## rhombohedral ordered CdSe0.25Te0.75 in R3m, +3% biaxial strain parallel to (10-10)
PET-OMat-S (machine-learned potential) results
energy relative to the unstrained cell: 10.97 meV/atom
mean in-plane stress, positive in tension: 1.666 GPa

## orthorhombic CoNi4Si10 in Immm, -3% biaxial strain parallel to (100)
AM05 results
calculated band gap: 0.00 eV

## trigonal SnReS3Se in P3m1
PBE+D3(BJ) results
volume: 20.3 Å³ per atom

## RuNi in R-3m, +3% biaxial strain in the (0001) plane
SevenNet-0 (machine-learned potential) results
volume: 13.0 Å³ per atom

## monoclinic Ta3VO10 in Pm
DFT (PBEsol) results
calculated smallest direct gap: 1.590 eV

## Co6Cu in P-3m1
DFT (PBEsol) results
density of states within about 0.4 eV of the Fermi level: 0.921 states/eV per atom
spin polarisation near the Fermi level: -48.76 %
largest spin moment on one atom: 1.586 μB

## cubic Co2RuSi in Fm-3m
PBE+D2 results
remark: doubtful: it includes the strain energy of another functional's geometry
energy of formation: 0.00 eV per atom

## HfTi2ZrSi4 in Pmmm
r2SCAN meta-GGA results
energy of formation: -0.49 eV per atom

## trigonal ReSeS in P-3m1
DFT-LDA results
calculated band gap: 0.00 eV
experimental value: ReSeS (alloy, P-1): optical gap 1.39 eV (exciton peak in optical absorption)

## Sn5ZnO6 in Pmm2
optB88-vdW results
remark: doubtful: it includes the strain energy of another functional's geometry
energy of formation: -1.41 eV per atom

## Bi3SbSe2Te4, nanosheet, both in-plane lattice constants changed by +1.5%
PBE0@PBE results
remark: doubtful
electron affinity: 4.48 eV

## tetragonal CoAgAl in I4mm
RPBE results
mean Fermi velocity: 4.344 10⁵ m/s

## trigonal ordered CuIn0.5Al0.5Se2 in P-3m1
DFT (PBE) results
elastic constant C13: 36.00 GPa
elastic constant C33: 191.1 GPa
elastic constant C44: 3.11 GPa
Poisson's ratio (Hill average): 0.384

## monoclinic Hf4PtSi3 in Pm, at the lattice parameters of Ti4PtSi3
DFT (PBE) results
density of states within about 0.2 eV of the Fermi level: 0.534 states/eV per atom

## orthorhombic CSi3 in Cmcm
DFT (PBEsol) results
bulk modulus: 121 GPa

## tetragonal ordered Ga0.6Al0.4N in I-4m2, -1% uniaxial deformation along [100]
PET-MAD-S 1.6 (machine-learned potential) results
volume: 10.9 Å³ per atom

## tetragonal ordered In0.75Ga0.25Se in I422, (110) in-plane biaxial strain of +2.4%, no out-of-plane cell relaxation
PET-MAD-S 1.6 (machine-learned potential) results
energy relative to the unstrained cell: 6.658 meV/atom
mean in-plane stress, positive in tension: 1.545 GPa

## rhombohedral ordered In0.5Ga0.5As in R-3m, at the lattice parameters of InGaTe2
DFT (PBEsol) results
density of states within about 0.2 eV of the Fermi level: 0.767 states/eV per atom
mean Fermi velocity: 6.206 10⁵ m/s
Drude plasma energy (mean over directions): 6.359 eV
Drude plasma energy (in the basal plane): 6.309 eV
Drude plasma energy (along c): 6.456 eV
resistivity times mean free path, ρλ (mean over directions): 9.315 10⁻¹⁶ Ω m²

## CsSnClI2 in Pmmm
DFT (PBE) results
transverse speed of sound in a polycrystal: 1.191 km/s
elastic Debye temperature: 112.7 K

## rhombohedral Tl2Al2SO3 in R-3m
DFT (PBE) results
volume: 20.3 Å³ per atom

## B2Al4NAs5 in P3m1
PET-MAD-S 1.6 (machine-learned potential) results
energy of formation: 0.04 eV per atom

## rhombohedral MgPbSSe in R3m
DFT (PBE) results
energy of formation: -0.89 eV per atom

## safflorite (CoAs2) in Pnnm, +2% uniaxial deformation along [100]
DFT (PBE) results
volume: 15.8 Å³ per atom
experimental value: unstrained CoAs2 (P21/c): volume 15.42 Å³/atom (diffraction)

## WS3 in P6/mmm, at 6 GPa
GFN1-xTB (tight binding) results
volume: 25.9 Å³ per atom

## chalcopyrite MgGeP2
HSE06@PBE results
calculated band gap: 2.15 eV
experimental value: MgGeP2 (sphalerite, F-43m): band gap 2.0 eV

## L12 PdAu3 in Pm-3m
EAM (force field) results
bulk modulus: 174 GPa

## orthorhombic ordered Hg0.5Zn0.5O in Cmmm, +3.6% uniaxial deformation along [100]
DFT-LDA results
energy relative to the unstrained cell: 3.643 meV/atom
uniaxial stress, positive in tension: 2.406 GPa

## trigonal ordered In0.375Ga0.5Al0.125S in P3m1
PBE+D3(BJ) results
hole mass (harmonic mean over directions): 0.420 m_e

## AuCoSn8 in C222
PET-OMat-S (machine-learned potential) results
shear modulus (Hill average): 20.73 GPa
Young's modulus (Hill average): 54.72 GPa

## tetragonal CdSn3O4 in P4mm
revPBE results
remark: doubtful: it includes the strain energy of another functional's geometry
energy of formation: -0.98 eV per atom

## Mg2AuIn in Pmm2, +2% biaxial strain in the (010) plane
WC results
density of states within about 0.2 eV of the Fermi level: 0.337 states/eV per atom
mean Fermi velocity: 10.14 10⁵ m/s

## ZnO in F-43m
PBE+D3 results
calculated smallest direct gap: 0.673 eV
experimental value: band gap 3.27 eV (zinc blende)